DFT results

According to PBEsol, tetragonal Al4CoIr5 (space group P4/mmm) ((001) biaxial strain, ε = +1%) has a strain-induced change in total energy of 2.540 meV atom⁻¹ and an average in-plane normal stress (+ tensile, − compressive) of 3.297 GPa.
According to HSE06, monoclinic TaTi2W6 (space group C2/m) has a density of electronic states g(E) within roughly 0.2 eV on either side of the Fermi level of 0.688 states/eV per atom.
At the PBEsol+D3(BJ) level, POBr3 (space group Pmn21) shows a calculated smallest valence-to-conduction band gap at the same k-point of 3.433 eV.
According to HISS, tetragonal BiLu2N (space group P4/nmm) (under an applied pressure of 2 GPa) has a V/N of 21.4 A^3/atom.
At the PET-OMAD-S (machine-learned potential) level, Ag2ClI (space group P3m1) (+0.5% uniaxial strain along [11-20]) shows a V/N of 29.5 A^3/atom.
At the HSE06 level, InGa4Sb5 (space group Cm) shows an average of the 4 shortest interatomic distances from the Sb site of 2.696 Å.
At the M08-SO level, monoclinic ordered Zr0.5Ti0.5S2 (space group P2/m) (+3% biaxial strain parallel to (100), zero out-of-plane strain) shows a calculated smallest valence-to-conduction band gap at the same k-point of 3.982 eV.
According to r2SCAN, tetragonal CoSi2V5 (space group P-4m2) (under uniaxial strain of +1.2% in the [110] direction) has a V/N of 12.4 A^3/atom.
At the r2SCAN level, Zn3InBiSe6 (space group R3) shows a mass per unit volume of 5.548 g/cm^3, an average nearest-neighbor distance ⟨dNN⟩ of 2.521 Å, a lattice parameter along the a axis of 7.195 Å, a c lattice constant of 19.90 Å and an average of the 4 shortest interatomic distances from the Bi site of 2.867 Å.
According to PET-OMAD-S (machine-learned potential), tetragonal ordered Ge0.5Sn0.5S0.5Te0.5 (space group P4/mmm) (under an applied pressure of 2 GPa) has a V/N of 24.6 A^3/atom.
At the HSE06+D3(BJ) level, trigonal Br6HfV (space group P-31m) (uud spin arrangement) shows a calculated energy gap of 2.35 eV.
At the r2SCAN level, Sn3SSeTe (space group C2/m) (C2 order with 57% unlike pairs) (remark: doubtful: the cell's symmetry or starting geometry may have kept it from a lower structure) shows an E_form of -0.34 eV/atom.
At the PBEsol level, hexagonal FeSi2 (space group P6/mmm) shows a net magnetization of 0.78 μ_B/atom.
According to SCAN, hexagonal Cl2Sr (space group P63/mmc) has a V/N of 24.9 A^3/atom. In the lab, Cl2Sr (Fm-3m) shows a volume of 28.30 Å³/atom (diffraction).
According to r2SCAN, hexagonal ordered ZrPtGa0.5Al0.5 (space group P-6m2) has a V/N of 17.2 A^3/atom.
At the r2SCAN level, orthorhombic Al3Co4Ge (space group Pmmm) (under uniaxial strain of -1% in the [001] direction) shows a calculated energy gap of 0.00 eV.
At the HSE06 level, Pb3STeSe (space group C2/m) (+2.4% biaxial strain in the (100) plane) shows a CBM effective mass of 0.16 m₀.
At the PET-MAD-S 1.6 (machine-learned potential) level, rhombohedral CGeSi8 (space group R3m) shows a GH of 58.95 GPa, a polycrystalline Young's modulus (Hill) of 146.9 GPa, a C11 of 168.3 GPa, a C12 of 57.78 GPa, a C13 of 49.43 GPa and a C33 of 223.6 GPa.
At the r²SCANh level, triclinic MgO8Sb4 (space group P-1) shows a calculated energy gap of 2.72 eV.
At the LDA level, rock-salt InN (space group Fm-3m) shows a V/N of 12.3 A^3/atom. In the lab, InN (P63mc) shows a volume of 15.39 Å³/atom (diffraction).
According to PET-OMat-S (machine-learned potential), Fe5Co2Ni (space group Cmm2) (+1% uniaxial strain along [100]) has a strain-induced change in total energy of 0.232 meV atom⁻¹ and a σ (uniaxial, tension positive) of 0.637 GPa.
At the HSE06 level, VCu (space group Pm-3m) shows an E_form of 0.35 eV/atom.
According to MS-B86bl, cubic AlBaBr6 (space group Fm-3m) (under an applied pressure of 1.5 GPa) has a density of electronic states g(E) within roughly 0.2 eV on either side of the Fermi level of 1.319 states/eV per atom.
At the HSE06 level, Ti3VSiC2 (space group Cmcm) shows a V/N of 12.0 A^3/atom.
According to r²SCAN+rVV10, orthorhombic ordered Ge0.375Si0.625 (space group Pmm2) has a calculated energy gap of 0.53 eV.
According to r²SCAN+D3(BJ), trigonal PtSe6SnTi (space group P-31m) has a mass per unit volume of 6.569 g/cm^3, an average nearest-neighbor distance ⟨dNN⟩ of 2.563 Å, a lattice parameter along the a axis of 6.433 Å and a c lattice constant of 11.79 Å.
At the r2SCAN level, VCu6In (space group P4/mmm) (remark: not the ground state) shows a vt (polycrystal) of 2.103 km s⁻¹ and an elastic-constant Debye temperature TD of 299.2 K.
At the PBEsol level, MnFe2PtCo2 (space group Cmmm) (remark: doubtful: the cells may differ in a second way, such as a distortion that only some of them made, so their differences needn't come from the stated change) shows a net magnetization of 2.17 μ_B/atom.
According to r2SCAN, tetragonal Co8Fe (space group I4/mmm) (remark: doubtful: it includes the strain energy of another functional's geometry) has an E_form of -0.02 eV/atom.
According to PBEsol, cubic Ba4Ni (space group Pm-3m) (remark: without LO-TO splitting) has a top zone-centre optical mode of 99 cm^-1.
At the EAM (force field) level, tetragonal AgCu5Ni2 (space group I4/mmm) shows a GH of 34.51 GPa, a polycrystalline Young's modulus (Hill) of 94.19 GPa, a C11 of 137.9 GPa, a C12 of 109.0 GPa, a C13 of 100.5 GPa and a C33 of 146.9 GPa.
According to r2SCAN, tetragonal AlCu2 (space group I4/mmm) has an incompressibility of 147 GPa.